Computed values

DFT (PBEsol) predicts that TiWO₅ (space group I4mm, tetragonal) (remark: doubtful) has an electron effective mass of 0.37 m₀.

PET-MAD-S 1.6 (machine-learned potential) predicts that ZrTiH₂ (space group Pm, monoclinic) has a bulk modulus K of 104 GPa.

SCAN gives Re₂Pt₂SnSb (space group R3m, rhombohedral) a DOS near EF (about ±0.2 eV) of 0.691 states/eV per atom, an electron spin polarization in an energy window around EF of -5.10 % and a max. atomic spin moment ms of 1.535 Bohr magnetons.

As measured, Li (Im-3m) has a bulk modulus of 12.1 GPa (bcc, single crystal, from stiffness constants). PET-OMAD-S (machine-learned potential) predicts that Li (space group Im3̄m, cubic) has a bulk modulus K of 13 GPa.

DFT (PBEsol) predicts that SnGe (space group Imm2, orthorhombic) (+3.6% uniaxial strain along [010]) has a DOS near EF (about ±0.2 eV) of 0.106 states/eV per atom, a strain energy per atom of 7.901 meV atom⁻¹ and a uniaxial stress (+ tensile, − compressive) of 2.470 GPa.

DFT (PBE) gives ScHf4N5 (space group I4/m) (-2% uniaxial strain along [110]) a length of lattice vector c of 4.533 Å, a crystallographic density Dx of 12.00 g/cc, a ⟨dNN⟩ of 2.234 Å, a shortest Hf–X distance (X in the first shell) of 2.232 Å, a longest Hf–X distance (X = first-shell neighbor) of 2.275 Å and an average lateral strain of 0.452 %.

DFT (r2SCAN) predicts that CsCl-type YMg (remark: without LO-TO splitting) has an ω_max(Γ) of 230 1/cm.

DFT (PBEsol) gives Na₂AlBZrO₆ (space group R3m, rhombohedral) a heat of formation of -2.56 eV/atom.

DFT-LDA gives PbTiO₃ (space group R3m, rhombohedral) a computed minimum direct energy gap of 2.114 eV.

PBE+D3(BJ) gives GaAlSb₂ (space group P4̄m2, tetragonal) a heat of formation of -0.09 eV/atom.

DFT (PBEsol) predicts that Y₂HfGeO₇ (space group Cm, monoclinic) has a lowest zone-center optical phonon frequency (negative if imaginary) of 95.12 1/cm, a one-third of the trace of the high-frequency dielectric tensor of 3.628 and a directionally averaged long-wavelength refractive index of 1.905.

DFT (PBE) predicts that Hf₅CN₄ (space group C2/m, monoclinic) (-1.5% uniaxial strain along [010]) has a longest Hf–X distance (X = first-shell neighbor) of 2.313 Å and an average lateral strain of 0.378 %.

When unstrained NiSi (Pnma) is measured, the volume is 12.10 Å³/atom (diffraction). DFT (PBE) gives epsilon-FeSi-type NiSi (+2% biaxial strain in the (001) plane) a cell volume per atom of 11.7 A^3/atom.

DFT (PBEsol) gives ScBi₂FeO₆ (space group R3, rhombohedral) a harmonic mean of the directional hole effective masses of 3.266 m₀ and a max. atomic spin moment ms of 3.938 Bohr magnetons.

DFT (PBE) predicts that InGaPSb (space group Pm, monoclinic) (+1.5% biaxial strain in the (001) plane) has a computed E_gap of 0.00 eV.

PBE+D3(BJ) gives ReSTe (space group P63mc) (on the lattice of WSTe) a DOS near EF (about ±0.2 eV) of 0.808 states/eV per atom.

DFT (r2SCAN) gives MnFePt₆ (space group P4/mmm, tetragonal) a max. atomic spin moment ms of 4.040 Bohr magnetons.

PET-OMat-S (machine-learned potential) gives Ge₃Si₃N₈ (space group R3, rhombohedral) (-1.6% biaxial strain in the (10-10) plane) a strain energy per atom of 7.561 meV atom⁻¹ and an average of the two in-plane principal stresses (tension taken as positive) of -7.192 GPa.

As measured, AlAsO4 (P3121) has a volume of 13.61 Å³/atom (173 K, diffraction). CHGNet 0.3.0 (machine-learned potential) gives AlAsO₄ (space group I4̄, tetragonal) a cell volume per atom of 17.0 A^3/atom.

SevenNet-l3i5 (machine-learned potential) gives Hg₂PCl (space group R3m, rhombohedral) a heat of formation of -0.17 eV/atom.

PBE+D3(BJ) predicts that Al₂TeSe (space group P6̄m2, hexagonal) has an electron effective mass of 0.45 m₀.

In the lab, TaMn2 (P63/mmc) shows a volume of 13.26 Å³/atom (diffraction). DFT (PBEsol) predicts that TaMn₂ (space group P6₃/mmc, hexagonal) has a cell volume per atom of 12.7 A^3/atom.

GW (G0W0@LDA) predicts that AlBN₂ (space group P6̄m2, hexagonal) (at 4 GPa) has a computed E_gap of 3.26 eV.

DFT (r2SCAN) predicts that GeSiC₂ (space group P6₃mc, hexagonal) has a computed E_gap of 2.70 eV.

DFT (PBE) gives Li₂SnN₂ (space group P3̄m1, trigonal) an ε(0) of 18.2.

DFT (r2SCAN) predicts that RuNiCu (space group P3m1, trigonal) has a DOS near EF (about ±0.2 eV) of 1.114 states/eV per atom and a mean carrier speed at the Fermi energy of 3.143 10⁵ m/s.

rev-vdW-DF2 predicts that MgSnO₂ (space group P4mm, tetragonal) has a cell volume per atom of 18.0 A^3/atom.

Experiment gives ZnTe (F-43m) a volume of 28.22 Å³/atom (diffraction). DFT (PBEsol) predicts that ZnTe (space group F-43m) has a cell volume per atom of 27.9 A^3/atom.

DFT-LDA predicts that Zr₃TiSe₈ (space group Pmm2, orthorhombic) has a heat of formation of -1.03 eV/atom.

PET-MAD-S 1.6+D3(BJ) (machine-learned potential) gives Sn₃S₅Se (space group P3m1, trigonal) (remark: without LO-TO splitting) an ω_max(Γ) of 366 1/cm.

MACE-MPA-0+D3(BJ) (machine-learned potential) predicts that GeSiO₄ (space group Cmmm, orthorhombic) (+2% uniaxial strain along [100], other dimensions held) has a strain energy per atom of 5.625 meV atom⁻¹ and a uniaxial stress (+ tensile, − compressive) of 10.10 GPa.

PBE+U gives NaCaVO₄ (space group Cmcm, orthorhombic) a heat of formation of -2.78 eV/atom.